Simulation summary

Within PET-MAD-S 1.6 (machine-learned potential), LuNiGa₅ (P4/mmm, #123) (biaxially strained by +3% in the (001) plane) is found to have a strain energy per atom of 12.89 meV per atom and a mean biaxial stress (tension positive) of 3.970 GPa. Within optPBE-vdW, ordered Ba₀.₇₅Sr₀.₂₅CuO₂ (Cm, #8) (biaxially strained by +2% in the (010) plane) (remark: doubtful) is found to have a strain energy per atom of 5.996 meV per atom. BaPt₃Cu₂ (P6/mmm, #191) was studied in DFT-r2SCAN, where its single-crystal elastic constant C33 equals 236.3 GPa, its single-crystal elastic constant C44 equals 59.07 GPa, its ν_VRH equals 0.307, its longitudinal sound speed in the polycrystalline material equals 4.124 km/s, its polycrystalline shear wave velocity equals 2.176 km/s and its elastic Debye temperature θD equals 276.2 K. EuFCl (P4/nmm) (-1% uniaxial strain along [001]) was studied in DFT-HSE06, where its largest local spin magnetic moment μ_spin equals 6.725 μB. Within rVV10, Bi₂Ge₃S₃Te₃ (R3m, #160) is found to have a density of states within about 0.4 eV of the Fermi energy of 0.316 states/eV per atom. Within HISS+SOC, Ir₅Ni₃ (I-4m2, #119) (biaxially strained by -0.8% in the (001) plane) is found to have a calculated bandgap energy of 0.00 eV. Within WC, RuAu₇ (Fm-3m, #225) is found to have a density of states within about 0.2 eV of the Fermi energy of 0.914 states/eV per atom. Within HSE06+D3(BJ), C22H19NOSe (P1) (at 2 GPa) (remark: doubtful: the cell isn't fully relaxed) is found to have a calculated bandgap energy of 2.98 eV. ordered CdS₀.₅Te₀.₅ (Pmc2₁, #26) was studied in PET-OMat-S (machine-learned potential), where its bulk modulus equals 42 GPa. HfNbZrS₆ (R3, #146) was studied in rVV10, where its lowest optical phonon frequency at Γ (imaginary shown as negative) equals 60.14 cm-1. Within r2SCAN+SOC, V₂WFe₂ (R-3m, #166) (remark: doubtful) is found to have a magnetic moment of 0.58 μ_B/atom. BaNb₂O₆ (barium metaniobate) (Pmma, #51) (biaxially strained by +0.8% in the (010) plane) was studied in DFT (LDA), where its calculated bandgap energy equals 1.73 eV. In the lab, unstrained BaNb2O6 (C2221) shows a band gap of 3.77 eV (powder, diffuse reflectance). Sr₆Pt₂Au (P-31m, #162) (biaxially strained by +2.4% in the (0001) plane) was studied in DFT-r2SCAN, where its strain energy per atom equals 6.331 meV per atom and its mean biaxial stress (tension positive) equals 1.054 GPa. Within PET-OMat-S (machine-learned potential), ordered HgGe₀.₅Si₀.₅As₂ (Fmm2, #42) is found to have a bulk modulus of 54 GPa. In₂Ga₄SeS₅ (Cm, #8) (sheared by +1.8% between the [010] and [100] axes) was studied in HSE06+D3(BJ), where its calculated minimum direct energy gap equals 1.979 eV. UFeGa (P-62m, #189) (uniaxial [0001] strain of +2.4%, laterally clamped) was studied in MACE-MPA-0 (machine-learned potential), where its strain energy per atom equals 6.060 meV per atom and its uniaxial stress σ (positive in tension) equals 4.828 GPa. Within AM05, Sc₄IrAg₂Zn (R-3m, #166) (at p = 12 GPa) is found to have a density of states within about 0.2 eV of the Fermi energy of 0.719 states/eV per atom. CrIn₁₂ (Im-3, #204) was studied in DFT-PBEsol (remark: not the ground state), where its density of states within about 0.4 eV of the Fermi energy equals 0.490 states/eV per atom, its degree of spin polarisation around EF equals -3.80 %, its G_Hill equals 12.07 GPa, its Hill Young's modulus EH equals 33.24 GPa, its single-crystal elastic constant C11 equals 61.91 GPa and its single-crystal elastic constant C12 equals 36.67 GPa. GaB₃N₃P (Amm2, #38) was studied in vdW-DF3-opt2, where its formation energy per atom equals -0.43 eV per atom. ScInSe₂ (P-3m1, #164) (at the lattice parameters of ScInTe₂) was studied in DFT-PBEsol, where its bulk modulus equals 19 GPa. Within DFT-PBEsol, BaBi2HfO6 (R3) is found to have a cell volume per atom of 16.0 Å³ per atom. h-TiAl₂ (sheared by +6.75% between the [001] and [010] axes) was studied in revTPSS, where its calculated bandgap energy equals 0.00 eV. Within DFT-r2SCAN, WV₂O₆ (P4₂/mnm, #136) (ε_[100] = -0.75%, uniaxial) is found to have a cell volume per atom of 10.5 Å³ per atom. When unstrained WV2O6 (P42/mnm) is measured, the volume is 10.54 Å³/atom (diffraction). Within r2SCAN+D3(BJ), trippkeite copper(II) metaarsenite (biaxially strained by +0.75% in the (110) plane) is found to have a magnetic moment of 0.14 μ_B/atom. When CuAs2O4 (P42/mbc) is measured, the net moment is 0.15 μB/atom (at 1.85 K, by SQUID magnetometry, on randomly oriented crystals).